DFT results

TiMgN2 (space group R-3m, rhombohedral), +3% biaxial strain in the (0001) plane by GGA-PBEsol => average volume per atom 10.1 Å^3/atom
Cu4PtAg (space group F-43m, cubic) by GGA-PBEsol => average volume per atom 12.8 Å^3/atom
Ga4Cu2Fe (space group I4/mmm, tetragonal), -1% biaxial strain in the (100) plane by GGA-PBEsol => average volume per atom 13.6 Å^3/atom
PbCs2Br6 (space group Fm-3m, cubic) by r2SCAN+rVV10 => average volume per atom 35.7 Å^3/atom
RhBiBr6 (space group C2, monoclinic) by r2SCAN+D3(BJ) => average volume per atom 31.1 Å^3/atom
InGa3AlN5 (space group R3m), +1.6% biaxial strain in the (0001) plane by HISS => average volume per atom 12.0 Å^3/atom
AlAg2BS4 (space group I-4, tetragonal), -0.75% biaxial strain in the (001) plane by r2SCAN meta-GGA => average volume per atom 18.6 Å^3/atom
IrLiRb2O6 (space group Fm-3m, cubic) by vdW-DF-cx => average volume per atom 13.7 Å^3/atom
AlGaSb2 (space group Pmn21, orthorhombic) by PBEsol+D3(BJ) => average volume per atom 28.0 Å^3/atom
Cu2ZnSiS3Te (space group Cm) by HISS => average volume per atom 20.0 Å^3/atom
Ga4PNSb2 (space group Pmm2, orthorhombic) by SevenNet-0 (machine-learned potential) (remark: doubtful: it relaxed to a cell whose proportions differ from the given one's by over 8%) => average volume per atom 22.5 Å^3/atom
SnPd2Mg (space group Fm-3m, cubic) by HSE06 hybrid DFT => average volume per atom 16.7 Å^3/atom
MoTa4 (space group R-3m, rhombohedral), +1.5% uniaxial strain along [11-20] by r2SCAN meta-GGA => average volume per atom 17.6 Å^3/atom
ZnPtCaSr (space group F-43m, cubic) by HISS+SOC => average volume per atom 24.9 Å^3/atom
MnO (space group Cmc21), -2% biaxial strain in the (001) plane by HSE06 hybrid DFT => average volume per atom 12.9 Å^3/atom [lab value: unstrained MnO (Fm-3m): volume = 10.98 Å³/atom (diffraction)]
zinc-blende cadmium selenide (space group F-43m, cubic) by GGA-PBEsol => average volume per atom 28.3 Å^3/atom [lab value: CdSe (P63mc): volume = 28.05 Å³/atom (diffraction)]
PbGe2Si5 (space group Pmm2, orthorhombic) by GFN1-xTB (tight binding) => average volume per atom 24.7 Å^3/atom
rock-salt zirconium nitride by GGA-PBEsol => average volume per atom 11.8 Å^3/atom [lab value: volume = 11.99 Å³/atom (diffraction)]
SrZnSi (space group P63/mmc) by r2SCAN+SOC => average volume per atom 23.8 Å^3/atom
GaIn3 (space group Pm-3m, cubic) by GGA-PBEsol => average volume per atom 23.7 Å^3/atom
SnGe5 (space group P3m1, trigonal), at 4.5 GPa by HSE06 hybrid DFT => average volume per atom 23.4 Å^3/atom
KIF2 (space group P63/mmc, hexagonal), +3% biaxial strain in the (10-10) plane by LDA+SOC => average volume per atom 24.0 Å^3/atom
YLaO4 (space group P1, triclinic) by r2SCAN+rVV10 => average volume per atom 14.0 Å^3/atom
Hg4Cd2STe5 (space group P3m1, trigonal) by r2SCAN meta-GGA => average volume per atom 33.8 Å^3/atom